Q: What does PET-MAD-S 1.6 (machine-learned potential) give for HfTiGe2Si2 (F222)?
A: The shear modulus (Hill average) is 84.47 GPa, the Young's modulus (Hill average) is 204.3 GPa, the Poisson's ratio (Hill average) is 0.209, the longitudinal speed of sound in a polycrystal is 5.562 km/s, the transverse speed of sound in a polycrystal is 3.373 km/s and the elastic Debye temperature is 440.9 K.

Q: What does PBEsol give for Ti2RhCu (P4mm)?
A: The resistivity times mean free path, ρλ (in the basal plane) is 11.26 10⁻¹⁶ Ω m², the resistivity times mean free path, ρλ (along c) is 12.79 10⁻¹⁶ Ω m², the Poisson's ratio (Hill average) is 0.329, the longitudinal speed of sound in a polycrystal is 5.720 km/s, the transverse speed of sound in a polycrystal is 2.887 km/s and the elastic Debye temperature is 398.2 K.

Q: What does r²SCAN give for GaAlN2 (R-3m)?
A: The volume is 8.8 Å³/atom.

When unstrained CdTe (F-43m) is measured, the volume is 34.01 Å³/atom (diffraction).
Q: What does Stillinger-Weber (force field) give for zinc-blende CdTe (ε_biax = +2% in the (001) plane)?
A: The volume is 35.2 Å³/atom.

Q: What does PBEsol give for cubic V3Si?
A: The density of states within about 0.2 eV of the Fermi level is 1.503 states/eV per atom.

Q: What does GFN1-xTB (tight binding) give for Al4As3Sb (I-42m)?
A: The bulk modulus is 69 GPa.

When unstrained Ta (Im-3m) is measured, the plasma energy is 7.2 eV (295 K, Drude fit) and the plasma energy is 6.2 eV.
Q: What does PBEsol give for Ta (Im-3m) (+3% (001) biaxial strain, out-of-plane dimension fixed)?
A: The density of states within about 0.2 eV of the Fermi level is 1.400 states/eV per atom, the mean Fermi velocity is 5.662 10⁵ m/s, the Drude plasma energy (mean over directions) is 8.492 eV, the Drude plasma energy (in the basal plane) is 8.379 eV, the Drude plasma energy (along c) is 8.715 eV and the resistivity times mean free path, ρλ (mean over directions) is 4.385 10⁻¹⁶ Ω m².

Q: What does LDA give for NbTaC2 (R-3m)?
A: The volume is 10.8 Å³/atom.

Q: What does vdW-DF-cx give for HfPtSi (F-43m)?
A: The hole mass (harmonic mean over directions) is 0.453 m_e, the shear modulus (Hill average) is 70.34 GPa, the Young's modulus (Hill average) is 186.9 GPa, the elastic constant C11 is 251.9 GPa and the elastic constant C12 is 146.8 GPa.

Q: What does PET-OMAD-S (machine-learned potential) give for GaAlSb2 (R-3m) (remark: without LO-TO splitting)?
A: The highest zone-center phonon is 208 cm-1.

When MgO (Fm-3m) is measured, the bulk modulus is 160.3 GPa (isothermal).
Q: What does PBEsol give for MgO (Fm-3m)?
A: The bulk modulus is 158 GPa.

In experiments on unstrained Na (bcc, Im-3m), the plasma energy is 5.71 eV (optical).
Q: What does PBEsol give for bcc Na (+3.38% shear, axes [110] and [001])?
A: The density of states within about 0.2 eV of the Fermi level is 0.460 states/eV per atom, the mean Fermi velocity is 10.69 10⁵ m/s, the Drude plasma energy (mean over directions) is 6.040 eV, the resistivity times mean free path, ρλ (mean over directions) is 13.93 10⁻¹⁶ Ω m², the energy relative to the unstrained cell is 0.353 meV/atom and the shear stress is 0.143 GPa.